In8Ga3Bi2 [C2/m]
functional: DFT-r2SCAN
volume: 26.3 Å³ per atom

Rh₅PtSe₈ [F4̄3m, No. 216]
functional: DFT-r2SCAN
volume: 19.7 Å³ per atom

Cu₅Pt₃ [C2/m, No. 12]
functional: DFT-r2SCAN
volume: 13.0 Å³ per atom

ordered Hf₀.₅Zr₁.₅Cu [P4/mmm, No. 123]
functional: DFT-r2SCAN
volume: 19.1 Å³ per atom

W₂AcRbO₈ [C2/m, No. 12]
functional: DFT-r2SCAN
volume: 15.4 Å³ per atom

Zn₅Rh₂Sr₅ [C2/m, No. 12]
functional: DFT-r2SCAN
volume: 27.1 Å³ per atom

C₂₀H₁₆N₂O₈ [P1̄, No. 2]
functional: r2SCAN+rVV10
volume: 9.4 Å³ per atom
experiment: volume = 10.12 Å³/atom (295 K, diffraction)

Sn₃Pd₄CaSr₂ [P4̄m2, No. 115]
functional: DFT-r2SCAN
volume: 24.1 Å³ per atom

CdErTlCl₆ [P3̄1c, No. 163]
functional: r2SCAN+rVV10
volume: 30.0 Å³ per atom

TiCo4Zn [F-43m]
functional: DFT-r2SCAN
volume: 12.2 Å³ per atom

AuRh₂Nb [P4/mmm, No. 123]
functional: DFT-r2SCAN
volume: 15.3 Å³ per atom

Cu₄Rh₃Ti₄ [Immm, No. 71]
functional: DFT-r2SCAN
volume: 13.8 Å³ per atom

C24H22I6S6 [P-1]
functional: r2SCAN+rVV10
volume: 14.9 Å³ per atom

Pd₅TiP [P4/mmm, No. 123]
functional: DFT-r2SCAN
volume: 14.9 Å³ per atom

Ca2YRh4Sb3 [P-4m2]
functional: DFT-r2SCAN
volume: 21.6 Å³ per atom

Pt₃MnSr₂Ge₄ [P4̄m2, No. 115]
functional: DFT-r2SCAN
volume: 19.8 Å³ per atom